First-principles data

formula, space group, system, method, remark, result, expt.
Ba3Ge4, Immm, at 6 GPa, N12, -, DOS within ~0.2 eV of EF 0.574 states/eV per atom, -
CdSe3SnZn, Imm2, -, GGA-PBEsol, -, hole eff. mass (directional harmonic avg.) 0.782 m_e, -
Ge2Ir2Y, P4/nmm, -, GGA-PBEsol, -, cell volume per atom 17.5 Å^3/atom, -
MnFe2Cd, P4/mmm, -, r²SCAN, -, Poisson's ratio νH in the Hill approximation 0.290, -
GeMo3, P6_3/mmc, -, LDA, -, DOS within ~0.2 eV of EF 0.663 states/eV per atom, -
W3SiC, Cmcm, -, PET-OMAD-S (machine-learned potential), -, bulk modulus 267 GPa, -
CoPdRhV, Pmmm, -, GGA-PBEsol, doubtful, enthalpy of formation -0.22 eV per atom, -
CoFePt, P6_3/mmc, -, LDA, -, cell volume per atom 12.1 Å^3/atom, -
Bi2HfSb, Cmc2_1, -, AM05, -, enthalpy of formation -0.15 eV per atom, -
Ag2AlBaS4, I-42m, -, GGA-PBEsol, -, DOS within ~0.2 eV of EF 0.372 states/eV per atom, -
C3Se8, P-1, -, HSE06+D3, -, density 3.972 g/cc; mean nearest-neighbour (NN) spacing 1.894 Å; a-axis lattice constant 4.706 Å; unit-cell edge length b 9.617 Å; c 12.71 Å; avg. 1NN shell distance (Se site) 2.086 Å, -
AlCl6Sc, -, "2D sheet, +3% biaxial strain in its plane", r²SCAN, -, ΔE vs. the undeformed cell 8.704 meV/atom; average in-plane stress (tensile positive) 1.220 N/m, -
BAl3P3As, P3m1, -, GGA-PBEsol, -, effective mass of electrons 0.21 m_e, -
Li3Ag2Cu, Amm2, -1% biaxial strain in the (001) plane, r²SCAN, -, DOS within ~0.2 eV of EF 0.297 states/eV per atom; ΔE vs. the undeformed cell 0.880 meV/atom; mean in-plane stress σ∥ (positive = tensile) -0.750 GPa, -
Cu2Ni2O6Te, C2/m, -, HSE, -, DOS within ~0.4 eV of EF 0.099 states/eV per atom; spin polarization near the Fermi level 63.34 %; highest spin moment of any atom 1.703 Bohr magnetons, -
CoIrMgSn, F-43m, on the lattice of MgRuIrSn, GGA-PBEsol, -, second-order elastic constant C12 127.8 GPa; second-order elastic constant C44 88.05 GPa; highest spin moment of any atom 0.440 Bohr magnetons; Poisson's ratio νH in the Hill approximation 0.361; longitudinal sound velocity vl (polycrystalline) 4.249 km s⁻¹; shear sound speed (polycrystalline) 1.982 km s⁻¹, -
AlInS3, P6_3/mmc, -, GGA-PBEsol, doubtful, average high-frequency dielectric constant 7.651; directionally averaged long-wavelength refractive index 2.766, -
Ba2LaRuO6, R-3, +3% uniaxial strain along [0001], HSE, -, "highest spin moment of any atom 2.197 Bohr magnetons; ΔE vs. the undeformed cell 3.626 meV/atom; σ (uniaxial, tension positive) 2.311 GPa", "unstrained Ba2LaRuO6 (P-1): ordered moment = 1.96 μB (powder, for Ru, neutron diffraction)"
Ni2Se3, R-3, -, PET-OMat-S (machine-learned potential), -, second-order elastic constant C44 30.00 GPa; Poisson's ratio νH in the Hill approximation 0.293; longitudinal sound velocity vl (polycrystalline) 4.114 km s⁻¹; shear sound speed (polycrystalline) 2.225 km s⁻¹; Debye temperature derived from elastic moduli 285.3 K, -
S8Sn2TaW, P3m1, -, r²SCAN, -, DOS within ~0.4 eV of EF 0.208 states/eV per atom, -
CFSr, C2/m, -, HSEsol, -, effective mass of electrons 0.80 m_e, -
IrMn3, I4/mmm, +1.2% biaxial strain in the (001) plane, MACE-MPA-0 (machine-learned potential), -, cell volume per atom 12.4 Å^3/atom, -
ordered PbHf0.5Ti0.5O3, P4/mmm, -, G0W0+BSE, -, reflectance R at λ = 589 nm 19.67 %; n(589 nm) 2.594, -
HfSe6TaTi, P3m1, -, BEEF-vdW, -, enthalpy of formation -1.04 eV per atom, -